{"formula": "Cd4S2SeTe", "sg": "Cm", "xc": "GGA-PBEsol", "compression modulus [GPa]": 52}
{"formula": "MgThI₄Br₂", "sg": "#12", "xc": "rVV10", "compression modulus [GPa]": 13}
{"formula": "Sc₂SSe₂", "sg": "#71", "xc": "MACE-MPA-0 (machine-learned potential)", "compression modulus [GPa]": 43}
{"formula": "Ta₂NbN₃", "sg": "#8", "xc": "PET-OMAD-S (machine-learned potential)", "compression modulus [GPa]": 310}
{"formula": "CuAu2AsSe4", "sg": "I-42m", "xc": "MACE-MPA-0 (machine-learned potential)", "compression modulus [GPa]": 51}
{"formula": "Mg₆CdZnSe₈", "sg": "#123", "xc": "MACE-MPA-0 (machine-learned potential)", "compression modulus [GPa]": 64}
{"formula": "LaRu2Si2N", "sg": "I4/mmm", "xc": "HSE", "compression modulus [GPa]": 189}
{"formula": "Mo₃Ru₅", "sg": "#187", "xc": "GGA-PBEsol", "compression modulus [GPa]": 312}
{"formula": "rhombohedral BaTiO₃", "xc": "GGA-PBEsol", "compression modulus [GPa]": 125, "measured": "bulk modulus = 124 GPa (rhombohedral perovskite, 175 K, high-pressure neutron powder diffraction)"}
{"formula": "TaGa₂Al", "sg": "#139", "xc": "HSE", "compression modulus [GPa]": 141}
{"formula": "Li₂TaNb₅O₁₆", "sg": "#1", "xc": "GGA-PBEsol", "compression modulus [GPa]": 104}
{"formula": "SrMgCu₂Ge₂", "sg": "#164", "xc": "GGA-PBEsol", "compression modulus [GPa]": 71}
{"formula": "Sc₂Sn", "sg": "#139", "xc": "r²SCAN", "compression modulus [GPa]": 67}
{"formula": "SrAg₂Se₂", "sg": "#139", "xc": "GGA-PBEsol", "compression modulus [GPa]": 61}
{"formula": "Cd₃Hg₂Zn₃S₈", "sg": "#156", "xc": "Stillinger-Weber (force field)", "compression modulus [GPa]": 78}
{"formula": "Cs2PdH6", "sg": "Fm-3m", "xc": "LDA", "compression modulus [GPa]": 16}
{"formula": "ScZrRuRh", "sg": "#216", "xc": "HSE", "compression modulus [GPa]": 176}
{"formula": "Mg₂Cd₃HgS₆", "sg": "#156", "xc": "GGA-PBEsol", "compression modulus [GPa]": 60}
{"formula": "Co₄Pt", "sg": "#71", "xc": "PET-OMat-S (machine-learned potential)", "compression modulus [GPa]": 166}
{"formula": "BaCaZn", "sg": "#129", "xc": "GGA-PBEsol", "compression modulus [GPa]": 20}
{"formula": "SrIn2S4", "sg": "I422", "xc": "GGA-PBEsol", "compression modulus [GPa]": 35}
{"formula": "Nb₂Zn", "sg": "#129", "xc": "HSE", "compression modulus [GPa]": 140}
{"formula": "YSc₄GaN₆", "sg": "#164", "xc": "GGA-PBEsol", "compression modulus [GPa]": 204}
{"formula": "Zr₂TiMoN₄", "sg": "#139", "xc": "SevenNet-0 (machine-learned potential)", "compression modulus [GPa]": 262}